compound & space group & case & theory & V/N [Å³ per atom] & experimental value \\
\hline
monoclinic RbNiMoO$_4$F & C2/c & - & r2SCAN & 15.2 & - \\
CaFeScO4 & P21/c & - & r2SCAN+U & 11.2 & - \\
orthorhombic Au$_2$Ge & Pmma & spin polarisation off & r2SCAN & 19.5 & - \\
orthorhombic MnFeRu$_2$ & Ama2 & - & r2SCAN & 13.1 & - \\
Zr2TiO6 & P21/c & - & r2SCAN & 11.3 & - \\
triclinic GeRuSiO$_6$ & P1 & - & r2SCAN & 11.2 & - \\
monoclinic RbKAuBi & P2$_1$/m & - & r2SCAN+rVV10 & 36.2 & - \\
monoclinic CuMnVSe$_4$ & Pm & - & r2SCAN+rVV10 & 20.1 & - \\
orthorhombic Y$_2$TiN$_2$ & Cmm2 & - & r2SCAN & 15.7 & - \\
triclinic Ni$_3$HfO$_5$ & P$\bar{1}$ & - & r2SCAN+U & 10.3 & - \\
triclinic ScSiBi$_4$ & P$\bar{1}$ & - & r2SCAN+rVV10 & 29.8 & - \\
V2NiCu & P2/m & - & r2SCAN & 12.1 & - \\
tetragonal Co$_3$Ni$_2$Rh$_6$Be$_2$Al$_3$ & P4/mmm & - & PBEsol & 11.7 & - \\
TaVWCrAgAl & P4/nmm & - & r2SCAN & 15.3 & - \\
hexagonal Pb$_2$PoS & P6$_3$/mmc & - & r2SCAN+rVV10 & 31.3 & - \\
trigonal Sn$_5$Ge$_4$ & P$\bar{3}$ & - & r2SCAN & 29.7 & - \\
(O2)2Al4(F2)F14 & P-1 & - & r2SCAN+rVV10 & 11.2 & - \\
monoclinic Cr$_4$Si$_3$ & P2/m & - & r2SCAN & 12.3 & - \\
orthorhombic Sr$_9$Ni$_3$O$_{14}$ & Pmmm & - & r2SCAN & 14.2 & - \\
cubic MgO & Pm$\bar{3}$n & spin polarisation off & r2SCAN+U & 14.4 & MgO (Fm-3m): volume 9.35 Å³/atom (300 K, diffraction) \\
orthorhombic Cu$_4$ZnO$_3$ & Pmmm & - & r2SCAN & 11.2 & - \\
orthorhombic ZrCo$_2$Ag & Pmma & - & r2SCAN & 15.4 & - \\
triclinic BaWC$_2$ & P1 & - & r2SCAN+rVV10 & 19.1 & - \\
triclinic Ag$_2$ZnRuO$_4$ & P$\bar{1}$ & - & r2SCAN & 12.5 & - \\